According to MACE-MPA-0 (machine-learned potential), In3Ga2AlSb6 (indium gallium aluminum antimonide) (space group No. 8) has a bulk modulus of 45 GPa.

At the MACE-MPA-0 (machine-learned potential) level, In2GaAlO6 (space group R3) shows a bulk modulus of 180 GPa.

At the PET-OMat-S (machine-learned potential) level, ZrCrCSi (space group R3m) shows a bulk modulus of 146 GPa.

According to PET-OMat-S (machine-learned potential), VNbC2 (space group P-6m2) has a bulk modulus of 292 GPa.

At the PBE+D3(BJ) level, antimony tritelluride (space group No. 166) shows a bulk modulus of 41 GPa. Experiment gives Sb2Te3 (R-3m) a bulk modulus of 44.8 GPa (single crystal).

According to PBEsol, LuScInN3 (lutetium scandium indium nitride) (space group No. 44) has a bulk modulus of 190 GPa.

According to PBEsol, tantalum monocarbide (space group No. 194) has a bulk modulus of 268 GPa. Experiment gives TaC (Fm-3m) a bulk modulus of 330 GPa (298 K, isothermal).

At the GFN1-xTB (tight binding) level, rock salt vanadium mononitride shows a bulk modulus of 163 GPa. Measurements on VN (Fm-3m) find a bulk modulus of 268 GPa (single crystal, film, Voigt-Reuss-Hill average of measured single-crystal elastic constants).

According to PET-OMat-S+D3(BJ) (machine-learned potential), ordered WSe1.75Te0.25 (space group No. 8) has a bulk modulus of 54 GPa.

According to PET-MAD-S 1.6 (machine-learned potential), CsCuZrN2 (cesium copper zirconium nitride) (space group No. 115) has a bulk modulus of 75 GPa.

At the Stillinger-Weber (force field) level, zinc blende cadmium(II) selenide (space group No. 216) (in the unit cell of HgSe) shows a bulk modulus of 51 GPa. As measured, unstrained CdSe (wurtzite, P63mc) has a bulk modulus of 53.7 GPa.

According to PET-OMat-S (machine-learned potential), Li12WMoN8 (space group P-4m2) has a bulk modulus of 82 GPa.